DFT results

| Crystal | Symmetry | System | Method | Remark | Result | measured |
|---|---|---|---|---|---|---|
| amorphous In-Ga mixed oxide with a molar In-to-Ga ratio of 1:1 | - | O atom (bonded to 2 In and 1 Ga at 1.84 to 2.23 Å), defect-free, quenched sample 2 | r2SCAN with semicore states | such values missed their lab check; a learned potential made the glass; the sign means little, as η is near 1 | oxygen-17 quadrupolar coupling C_Q 4.17 MHz | - |
| monoclinic (P21/c) ZrO2 with Cd on 6.25% of the cation sites and compensating vacancies on 3.12% of the O sites | - | stress-free, one quasi-random Zr30Cd2O62 cell | r2SCAN+rVV10 | - | theoretical density 5.805 g cm⁻³; effective frequency of the polar phonons 343 1/cm | - |
| Mo | No. 229 | Al-F complex (substitutional Al and off-center substitutional F on two Mo sites), 108-site supercell, 2.45 Å apart, on lattice sites 2.73 Å apart, sharing 1 host neighbour, F beside 4 Mo | RPBE on rescaled r2SCAN geometries | the same calculation in r2SCAN missed its lab check on indium's pairs in Cu and Ag; may include binding to the vacancy beside F | binding energy (positive for attraction) 0.255 eV | - |
| the gas-phase reaction MgEt2 → MgEt + Et | - | - | ωB97M-V//PBE0-D3(BJ) | not checked against measurements | bond dissociation enthalpy at 298 K 236.0 kJ/mol; ΔG_rxn at 298 K and 1 bar 185 kJ/mol; ΔG_rxn at 500 K and 1 bar 149 kJ/mol; ΔG_rxn at 700 K and 1 bar 113 kJ/mol | - |
| gaseous BH(NH3) | - | name: amminehydridoboron | ωB97M-V//ωB97X-D3(BJ) | not checked against measurements; the ion is at best metastable | VDE of the anionic complex of weakly interacting fragments 0.43 eV | - |
| hydroxylated α-quartz SiO2(0001) (9.7 geminal silanols/nm²) | - | ordered monolayer of the silanetriol C8H20O3Si (O-H* + R-Si(OH)3 → O-Si(OH)2R* + H2O, R = octyl) | r2SCAN+rVV10 on rev-vdW-DF2 geometries | not checked against measurements; the silanes aren't cross-linked; a small difference, which magnifies errors | grafting energy per additional molecule between grafting densities of 3.25 and 4.87 nm⁻² (negative = favourable) -1.1 eV | - |
| yttrium–thallium neutral-atom pair in isolation | - | lowest electronic state found, relative to the separate atoms | scalar-relativistic ωB97M-V | not checked against measurements; lacks spin-orbit coupling, which matters here | interaction potential at an internuclear distance of 1.1 Å 180.3 eV; interaction potential at an internuclear distance of 1.2 Å 120.1 eV; interaction potential at an internuclear distance of 1.3 Å 81.42 eV; interaction potential at an internuclear distance of 1.4 Å 55.89 eV; interaction potential at an internuclear distance of 1.5 Å 38.66 eV; interaction potential at an internuclear distance of 1.6 Å 26.82 eV | - |
| tantalum nitride TaN | No. 225 | cleavage fracture on (100) planes, cut between atomic planes 2.20 Å apart, with Ta and N outermost on both sides, reconstructed in a cell of 4.40 × 4.40 Å | RPBE on rescaled r2SCAN geometries | not checked against measurements; may be of another magnetic state; in r2SCAN the structure is unstable, or nearly so, even before it's strained; may depend on the slab's thickness | relaxed cleavage energy (sum over both faces, most stable structure found in r2SCAN) 1.256 J/m2 | - |
| boron–rubidium neutral-atom pair in isolation | - | lowest electronic state found, spin-unrestricted | scalar-relativistic r2SCAN | - | ⟨S²⟩ value at R = 1.5 Å 2.03; ⟨S²⟩ value at R = 1.6 Å 2.03; ⟨S²⟩ value at R = 1.8 Å 2.04; ⟨S²⟩ value at R = 2 Å 2.02; ⟨S²⟩ value at R = 2.2 Å 2.01; ⟨S²⟩ value at R = 2.4 Å 2.01 | - |
| *Al(CH3)2F → *Al(CH3)2 + *F on Al3Ta(110) (Al-terminated) | - | - | RPBE//rev-vdW-DF2 | this method puts whole depositions too far uphill | ΔE_rxn (species adsorbed separately) 0.57 eV | - |
| H3PO4-induced Si–N bond scission at the Si(OH)2-NH unit of the silicon nitride model ring Si(OH)2NH(SiH2NH) in water | - | 3 further explicit waters, etchant at 1 mol/L, an alternative to the lowest path found, associative path | PBE0-D3(BJ)/SMD//B3LYP-D4 | this method missed its lab check; rough, as a constrained structure stands in for a saddle; ωB97M-V's Si-N barriers are far below those from measured etch rates | effective activation Gibbs energy at 25 °C (maximum rise above the lowest preceding minimum, reactants included) 13.8 kJ/mol | - |
| Hf0.5Zr0.5O2:La (Pca2₁, 6.25% cation-site substitution, 1.56% of O sites vacant for charge balance) | - | (001) film at -2% biaxial strain, one quasi-random Hf15Zr15La2O63 cell, lowest unconstrained path found for polarization reversal in 32 formula units | r2SCAN+rVV10 | not checked against measurements | ferroelectric switching barrier 26.0 meV per formula unit | - |
| Pb-doped monoclinic ZrO2 (P21/c) with Pb on 9.38% of cation sites and charge-compensating vacancies on 4.69% of O sites | - | stress-free, one quasi-random Zr29Pb3O61 cell | HSE | - | ε_r^S (static, mean) 21.5; ε_min^S (static, smallest principal value) 18.6; median principal value of the static relative permittivity tensor, constant strain 22.7; largest eigenvalue of the static dielectric tensor at fixed strain 23.1 | - |
| trifluoroacetylacetone (enol) adsorbed on amorphous HfO2 with 6.7 OH per nm² | - | coverage 0.84 per nm², intact | r2SCAN+rVV10 | one small patch, and a learned potential made the glass; at best metastable, as a reacted form is lower in r2SCAN+rVV10 | Bader charge on the adsorbate (net, positive for electron loss) -0.04 e; VL shift upon adsorption -0.03 eV | - |
| SrTiO3 perovskite with 2 Al on Ti sites and 1 oxygen vacancy per 4 f.u. | - | lowest arrangement found, stress-free, space group P4/mmm, pseudocubic axes a ≤ b ≤ c, single domain at 0 K and fixed strain | r2SCAN+rVV10 with PBEsol's Born charges and ε∞ | this method missed its lab check; omits the quantum motion that keeps real SrTiO3 non-polar | c-axis large-signal dielectric constant κ for a ±1 MV/cm field swing 66.6; field-induced polarization at 1 MV/cm along the c axis 5.81 μC cm⁻²; charged energy density for a c-axis field of 1 MV/cm 2.81 J/cm³ | - |
| bare Rh(111) | - | surface Rh atom (bonded to 9 Rh, and to Ru of the adsorbate; level with the adsorbate-free surface's top heavy atom; one of 3 alike) beside the adsorbed product of the step RuCp2 → Ru(C5H5)* + C5H5*, coverage 1.01 per nm² | r2SCAN+rVV10 | the product may have lower forms | shortest Rh–Rh bond length 2.59 angstrom; max. Rh-Rh bond distance 2.89 angstrom; substrate–adsorbate bond distance d(Rh–Ru) 2.44 angstrom | - |
| gaseous Al(CH3O)Cl2 | - | - | PBE0-D3(BJ) | - | molecular dipole moment 1.70 D; E(HOMO) -8.69 eV; computed ΔE_HOMO-LUMO 7.55 eV; zero-point correction 119.7 kJ/mol; molar entropy in the standard state at 298 K 363 J/(mol K) | - |
| gaseous WCl(NH2) | - | name: amidochlorotungsten | ωB97M-V//ωB97X-D3(BJ) | the singlet is spin-contaminated, so the true gap may differ much; a ground state's spin is unsure | ΔE_elec(singlet − quintet) 0.46 eV | - |
| gas-phase dissociation Ru(acac)(CO)2⁺ → Ru(acac)(CO) + CO⁺ | - | acac: acetylacetonato | ωB97M-V//ωB97X-D3(BJ) | not checked against measurements | dissociation energy D_0 8.84 eV | - |
| gaseous TiCl3I | - | name: trichloroiodotitanium | ωB97M-V without VV10//ωB97X-D3(BJ) | - | dipole moment μ 0.38 D | - |
| Si | Fd-3m | (210) surface, 18.2 Å slab, relaxed in the 1×1 cell, cut between atomic planes 0.61 Å apart, for the Si atom 1.61 Å below the outermost atom | r²SCAN | - | atomic displacement along the outward surface normal from the bulk-truncated position 0.08 angstrom; in-plane displacement from the bulk position 0.07 angstrom; q_Bader 0.06 e; minimum Si-Si distance 2.365 angstrom | - |
| bare tungsten(110) | - | reaction [C3H8N]* + Hf(NMe2)4 → NMe2* + [C3H8N]Hf(NMe2)3* (Hf(NMe2)4 = tetrakis(dimethylamido)hafnium) at a full inhibitor layer of trimethylamine (bound by NMe3 → C3H8N* + ½ H2; 3.4 per nm²), 1.48 nm² cell, gas at 10 Pa | transition-state theory on r2SCAN+rVV10 | not checked against measurements; a structure isn't fully relaxed; from a constrained structure, not a true saddle; with estimated vibrations | log10 of the first-order pre-exponential factor for reaction of the adsorbed species in s⁻¹ at 250 °C 8.5; log10 of the surface reaction rate constant relative to the adsorbed state, k in s⁻¹, T = 250 °C -15.2 | - |
| rhodium–lead neutral-atom pair in isolation | - | lowest electronic state found, relative to the separate atoms | scalar-relativistic MP2 | not checked against measurements; lacks spin-orbit coupling, which matters here | interaction potential at an internuclear distance of 1.1 Å 198.3 eV; interaction potential at an internuclear distance of 1.2 Å 129.0 eV; interaction potential at an internuclear distance of 1.3 Å 83.74 eV; interaction potential at an internuclear distance of 1.4 Å 53.38 eV; interaction potential at an internuclear distance of 1.5 Å 32.86 eV; interaction potential at an internuclear distance of 1.6 Å 18.79 eV | - |
| Sc7Cl10 | C2/m | - | rev-vdW-DF2 | has imaginary modes; open d shells are described poorly without a U | atomic volume 23.5 A^3/atom | volume 23.71 Å³/atom (diffraction) |
| an O vacancy in amorphous In-Ga oxide (In:Ga = 1:5) | - | mean over 16 sites with 3 Ga around the O site, Fermi level at the conduction band minimum, against ½O2 | HSE | a learned potential made the glass; not checked against measurements | formation energy in charge state 0 3.87 eV | - |
| gas-phase dissociative ionization e⁻ + Zr(NMe2)(OH) → Zr(OH)⁺ + NMe2 + 2 e⁻ | - | - | PBE0-D3(BJ)//ωB97X-D3(BJ) | not checked against measurements; a ground state's spin is unsure | E_th (thermochemical, 0 K) 9.79 eV | - |
| layered hexagonal (held flat) Al0.75Sc0.25N with Ca on 18.8% of the cation sites and compensating vacancies on 6.25% of the N sites | - | stress-free, one quasi-random Al27Sc12Ca9N45 cell | LDA | not checked against measurements | lattice constant a 3.514 angstrom; c lattice parameter 4.328 angstrom | - |
| the Si vacancy on Si-terminated C49 TiSi2(010) | - | ideal cut, lowest-energy termination | r²SCAN | not checked against measurements; this ideal face wouldn't be stable in equilibrium | effective formation energy E_f,eff at T = 300 °C, referenced to the stoichiometric bulk 0.27 eV | - |
| dissociation of adsorbed SiHI into adsorbed SiI and H on Ni/Si-terminated NiSi(010) (b < a < c setting) | - | - | r2SCAN+rVV10//rev-vdW-DF2 | not checked against measurements | ΔE_rxn (species adsorbed separately) -0.28 eV | - |
| CaTiO3 with the perovskite structure | - | (001) film at +2% biaxial strain, space group Pmn21, pseudocubic axes a ≤ b, single domain at 0 K and fixed strain | GGA-PBEsol | the same calculation in r2SCAN+rVV10 missed its lab check; the cell is polar, so this may be a frozen ferroelectric's response; r2SCAN+rVV10 overestimates undoped CaTiO3's permittivity | average static permittivity ⟨ε_s⟩ 68.3; static out-of-plane permittivity 82.4; total (electronic + ionic) dielectric constant along a 61.2; ε_b(0) 61.2; c-axis static dielectric constant 82.4 | - |
| B2H6 adsorbed on hydroxylated wurtzite ZnO(10-10), with 3.0 terminal OH, 3.0 bridging OH and 3.0 H2O per nm² | - | coverage 0.75 per nm², intact | ωB97M-V//r2SCAN+rVV10 | not checked against measurements; at best metastable, as a reacted form is lower in r2SCAN+rVV10 | electronic adsorption energy ΔE_ads, exothermic negative -0.36 eV | - |
| lone Cu ad-atom directly on InAs(110), with no layer in between | - | - | transition-state theory on PBEsol with r2SCAN+rVV10's prefactor | the same calculation in r2SCAN+rVV10 missed its lab check on barriers; the adatom is metastable, as it's lower once it enters or rearranges the surface | single-path hopping rate in the second most favourable direction at 25 °C 3.6e-05 s⁻¹; single-path hopping rate in the second most favourable direction at 100 °C 0.082 s⁻¹; single-path hopping rate in the second most favourable direction at 250 °C 550 s⁻¹; single-path hopping rate in the second most favourable direction at 400 °C 72000 s⁻¹ | - |